First-principles data

GGA-PBEsol predicts that CuCoTa2 [I4/mmm] has a B0 of 212 GPa.

BEEF-vdW gives RhCu2Al4 [Cmmm] a B0 of 124 GPa.

PET-OMAD-S (machine-learned potential) predicts that Sn2Ge2SeTe3 [Cmmm] has a B0 of 51 GPa.

PET-OMat-S (machine-learned potential) gives PbVGe [P3_112] a B0 of 51 GPa.

GGA-PBEsol gives indium tantalate [Cmcm] a B0 of 71 GPa. In the lab, InTaO4 (P2/c) shows a bulk modulus of 179 GPa (powder, X-ray diffraction under pressure).

DFT-LDA gives InAl4N2As3 [I-4m2] a B0 of 98 GPa.

GGA-PBEsol gives ZnAg2Br2I2 [P1] a B0 of 17 GPa.

GGA-PBEsol gives InPd4Mn2P [R-3m] a B0 of 153 GPa.

MACE-MPA-0 (machine-learned potential) predicts that Cu2ScCaGe2 [P-3m1] has a B0 of 67 GPa.

PET-OMat-S (machine-learned potential) predicts that Ir2MnNd2 [C2/m] (remark: doubtful) has a B0 of 100 GPa.

GGA-PBEsol gives Al5Te6 [C2/m] (on the lattice of In5Te6) a B0 of 18 GPa.

rigid-ion Morse (force field) gives Al2SiO5 [Cmcm] (remark: doubtful: it relaxed to a cell whose proportions differ from the given one's by over 8%) a B0 of 188 GPa. Measurements on Al2SiO5 (sillimanite, Pnma) find a bulk modulus of 171 GPa (with K' = 4).